PBE+D3 run on 3C-SiC, (001)-plane biaxial strain: -2% (remark: without LO-TO splitting) finished: highest optical phonon frequency at Γ = 813 cm-1 [measured: unstrained SiC (3C (zinc blende), F-43m): highest zone-centre phonon = 797.5 cm⁻¹ (292 K, FTIR reflectance)]
r2SCAN run on Ga2PAs in Pmn21, (001)-plane biaxial strain: -1% finished: distance from Ga to its farthest first-shell neighbor = 2.442 Å, strain component in the direction normal to (001) = 0.853 %
PBEsol run on TiNbRu4Al2 in R-3m, (0001)-plane biaxial strain: +1% finished: N(E) within ~0.2 eV of E_F = 0.563 states/eV per atom
PBE+U run on EuCo5As3 in Cmcm finished: ΔE_f = -0.40 eV/atom
PBEsol run on CdHgZn2S4 in P3m1 finished: compression modulus = 67 GPa
PBE run on PdPtCo2O4 in C2/m finished: cell length a = 12.03 Å, lattice constant b = 2.859 Å, length of lattice vector c = 4.945 Å, density = 9.530 g/cm^3, average distance from each atom to its closest neighbor = 1.935 Å, lattice angle β of the conventional cell = 97.87 degrees
r2SCAN run on SrPbTiSnO6 in Pmmm (remark: doubtful: it includes the strain energy of another functional's geometry) finished: ΔE_f = -2.55 eV/atom
GFN1-xTB (tight binding) run on NbWS2Se2 in P3m1 finished: average volume per atom = 17.6 Å³ per atom
PBE run on CoSi in Pmmn finished: N(E) within ~0.2 eV of E_F = 0.709 states/eV per atom, Fermi-surface average of v_F = 2.598 10⁵ m/s, spin polarisation in the vicinity of the Fermi level = 13.04 %, largest local magnetic moment (spin contribution) = 0.332 μB
PET-OMat-S (machine-learned potential) run on Pb3SnRu2O9 in P4/mmm, (001)-plane biaxial strain: +3% finished: average volume per atom = 13.6 Å³ per atom
MACE-MPA-0 (machine-learned potential) run on SnSiO4 in C2221 finished: ΔE_f = -2.22 eV/atom
r2SCAN run on SnSi4C2Ge3 in Cm (remark: doubtful: it includes the strain energy of another functional's geometry) finished: ΔE_f = 0.29 eV/atom
r²SCAN+D3(BJ)-ATM run on SiSSe in P3m1 finished: calculated E_g^dir = 1.803 eV
HSE06@PBE run on NaInI2O6 in Pc, -0.75% biaxial strain in the (001) plane finished: calculated bandgap energy = 1.67 eV
non-SCC DFTB (tight binding) run on SiO2 in C2/c, (001)-plane biaxial strain: -0.75% finished: total energy per atom referenced to zero strain = 0.359 meV atom⁻¹, mean in-plane stress σ_∥ (positive = tensile) = -0.551 GPa
PBE+U run on MgNi2B2O6 in Pnnm finished: average volume per atom = 9.4 Å³ per atom
HSE06 run on KLaNBr in R3m, +1.6% biaxial strain in the (11-20) plane finished: calculated bandgap energy = 3.04 eV
PBEsol run on NaBiSeTe in P3m1 finished: calculated E_g^dir = 0.775 eV
WC run on KCl finished: electron effective mass = 0.44 m_e [measured: electron mass = 0.922 m_e (polaron mass, cyclotron resonance)]
SevenNet-l3i5 (machine-learned potential) run on LaGaO3 in Pm-3m finished: ΔE_f = -2.62 eV/atom
PBE+D3(BJ) run on WMoS3Se in P3m1 finished: calculated E_g^dir = 1.621 eV
optB88-vdW run on Ti2Pt2SiGe in P-4m2, (001)-plane biaxial strain: +1.6% finished: calculated bandgap energy = 0.86 eV
PBE run on TiO2, ultrathin sheet finished: ionization potential = 8.30 eV
PBE run on ScInSi2O7 in C2 (remark: without LO-TO splitting) finished: highest optical phonon frequency at Γ = 1100 cm-1